First-principles data

PBEsol predicts that KNaS (space group P4/nmm, tetragonal) has a bulk modulus of 24 GPa.

LAK gives FePd (space group I41/amd, tetragonal) (+0.5% isotropic strain within the (001) plane) a total magnetic moment per atom of 1.7 μ_B/atom. When unstrained FePd (alloy, Fm-3m) is measured, the saturation moment per atom is 1.685 μB (magnetic induction).

LDA predicts that Ga2Te5 (space group I4/m) (+1.5% uniaxial strain along [100]) has an E_strained − E_unstrained of 0.986 meV atom⁻¹ and a uniaxial stress σ (positive in tension) of 0.696 GPa.

LDA predicts that Ru4NiPd3Si4 (space group I-42m, tetragonal) has a calculated bandgap energy of 0.0 eV.

TASK predicts that Ti (space group P6/mmm, hexagonal) (+1.5% [0001] uniaxial strain, lateral dimensions fixed) has a calculated bandgap energy of 0.0 eV. As measured, unstrained Ti (P63/mmc) has a band gap of 0 eV (a metal, no gap).

PBEsol+D3 predicts that In3GaSe2S2 (space group R3m) (+2% biaxial strain in the (0001) plane) has a mean atomic volume of 26 Å3/atom.

SevenNet-0 (machine-learned potential) predicts that MgAg3 (space group Pmmm, orthorhombic) has a heat of formation of -0.1 eV per atom.

LDA gives Li2ZnGeSe4 (space group I-42m) (remark: doubtful: it includes the strain energy of another functional's geometry) a heat of formation of -0.7 eV per atom.

r²SCAN predicts that IrPtCu2Al4 (space group P3m1, trigonal) has a N(E) within ~0.2 eV of EF of 0.271 states/eV per atom.

rVV10 gives W3SnSe4Te4 (space group Pmm2) (on the lattice of W3VSe4Te4) (remark: without LO-TO splitting) a highest phonon wavenumber at q = 0 (without LO–TO splitting) of 256 cm-1.

rSCAN gives NbZrCN (space group R3m, rhombohedral) (fixed VZrCN cell) a N(E) within ~0.2 eV of EF of 0.291 states/eV per atom and a mean Fermi speed of 7.555 10⁵ m/s.

PBEsol predicts that In5GaS8 (space group I-4, tetragonal) (at 6 GPa) (remark: without LO-TO splitting) has a highest phonon wavenumber at q = 0 (without LO–TO splitting) of 319 cm-1.